Calculated properties

With DFT (PBEsol), we obtain for the (210) surface of B2 RuAl (Pm-3m) a surface energy of 2.80 J/m2.

With r2SCAN meta-GGA, we obtain for Hf2ON2 (C2/c, monoclinic) a shear modulus of 105 GPa and a Young's modulus of 273 GPa.

Calculations on KY2AuO4 (P-3m1, trigonal) with HSEsol yield a volume of 15.8 Å³/atom.

Calculations on CsNbHg6P13 (P-3, trigonal) with r2SCAN+rVV10 yield a largest atomic moment of 1.65 μB, a magnetisation of 0.00 T and a lead of parallel spins over the best other order of -150 meV per magnetic atom.

Calculations on a (001)-oriented Mg2HfSn2Se8 surface (C2/m, monoclinic) with r2SCAN+rVV10 yield an ionization energy of 5.39 eV.

Calculations on rhombohedral GeSe with DFT (PBEsol) yield a net moment of 0.00 μB/atom.

With r2SCAN+U, we obtain for Sr2NiMoO6 (I4/m, tetragonal) a volume of 12.2 Å³/atom. Measurements on it find a volume of 12.16 Å³/atom (diffraction).

Calculations on H in an interstitial position (H_i) in 2H-MoS2 with the study of a defect in HSE06 (with r2SCAN+rVV10's lattice and size correction) yield a defect's acceptor level by HSE06, above the valence-band top of 1.31 eV, a defect's deepest level by HSE06, from the nearer band edge of 0.40 eV, an interstitial hydrogen's donor level below the conduction-band bottom, by HSE06 of 0.40 eV and a formation energy of interstitial H⁺ at the valence-band top, from H2 gas, by HSE06 of 1.36 eV.

Calculations on Ca2PdAu (Fm-3m, cubic) with r2SCAN meta-GGA yield a bulk modulus of 57 GPa.

Calculations on a (010)-oriented Ba2Sr2O(O2)3 surface (Pmma, orthorhombic) with band alignment in G0W0 (on r2SCAN's bands) (remark: from the mean of two faces 0.8 eV apart) yield an ionisation energy by G0W0 of 4.97 eV and an electron affinity by G0W0 of -0.44 eV.

With HSE06 hybrid DFT, we obtain for Li2MgHfO4 (I-4m2) a calculated band gap of 5.25 eV.

Calculations on ScCo3B2 (P6/mmm, hexagonal) with r2SCAN meta-GGA yield a bulk modulus of 226 GPa.

Calculations on inverse spinel NiGa2O4 (Imma, orthorhombic) with r2SCAN+U+rVV10 yield a volume of 10.3 Å³/atom.

With r2SCAN meta-GGA, we obtain for a (111)-oriented Pd2GaSn3 surface (Pcca, orthorhombic) a surface energy of 0.71 J/m2.

With r2SCANh, we obtain for Ti3Sn12TeO32 (Fmmm, orthorhombic) a calculated band gap with spin-orbit coupling of 1.86 eV, a density of 6.48 g/cm³ and an energy above competing phases of 53 meV/atom.

Calculations on HfGeO4 (I4_1/a, tetragonal) with G0W0 with the Bethe-Salpeter equation (from r2SCAN) yield an energy of the lowest direct exciton by G0W0 and the Bethe-Salpeter equation of 6.42 eV and a calculated binding energy of the exciton that the optical gap counts of 0.60 eV.